{"formula": "perovskite barium zirconium trisulfide", "sg": "Pnma, no. 62", "xc": "r²SCAN+rVV10", "shear modulus [GPa]": 36.5, "Young's modulus [GPa]": 94.8, "Poisson ratio": 0.30, "density [g/cm³]": 4.34, "hydrostatic bulk modulus [GPa]": 78.4, "universal anisotropy index": 0.31, "measured": "Young's modulus 84.2 GPa (single crystal, nanoindentation)"}
{"formula": "LaPt5Ge2", "sg": "Immm", "xc": "r2SCAN", "nearest neighbours (Pt–Ge) [Å]": 2.41, "nearest neighbours (La–Ge) [Å]": 3.20}
{"formula": "Hf2N4NbSc", "sg": "P2/m, no. 10", "xc": "r2SCAN", "colour CIELAB (L*)": 90, "colour CIELAB (a*)": -3, "colour CIELAB (b*)": 16, "colour CIELAB (C*)": 16}
{"formula": "Cr2GdSi2", "sg": "I4/mmm, no. 139", "xc": "r2SCAN", "states at the Fermi level per eV per atom of its element (Gd 5d)": 0.49, "states at the Fermi level per eV per atom of its element (Gd 4f)": 0.036, "states at the Fermi level per eV per atom of its element (Cr 3d)": 0.56, "states at the Fermi level per eV per atom of its element (Si 3p)": 0.21}
{"formula": "defect chalcopyrite zinc aluminum selenide", "xc": "r2SCAN", "elastic constant (C16) [GPa]": 0.8}
{"formula": "EuPdSi3", "sg": "I4mm", "xc": "r2SCAN", "resistivity times mean free path along worst axis [×10⁻¹⁶ Ω m²]": 22.5}
{"formula": "Tl2ZrBr6", "sg": "R-3", "xc": "r²SCAN + SOC", "r2SCAN gap with the coupling [eV]": 2.83}
{"formula": "F8InPaTl2", "sg": "I-4m2, no. 119", "xc": "r2SCAN", "volume [Å³/atom]": 19.2}
{"formula": "Al8SrY3", "sg": "P3m1, no. 156", "xc": "r2SCAN", "shear modulus [GPa]": 54.6, "Young's modulus [GPa]": 132, "Poisson ratio": 0.20, "density [g/cm³]": 3.76, "hydrostatic bulk modulus [GPa]": 73.8, "universal anisotropy index": 0.16}
{"formula": "CuNi14Si", "sg": "Amm2, no. 38", "xc": "r2SCAN", "mean Bader charge (Ni) [e]": -0.03, "mean Bader charge (Cu) [e]": 0.01, "mean Bader charge (Si) [e]": 0.35}
{"formula": "AsGeInS", "sg": "P3m1, no. 156", "xc": "r²SCAN+rVV10", "bulk modulus [GPa]": 32}
{"formula": "Cs4K2SbAs", "sg": "P-6m2", "xc": "HSE06", "calculated band gap [eV]": 0.72}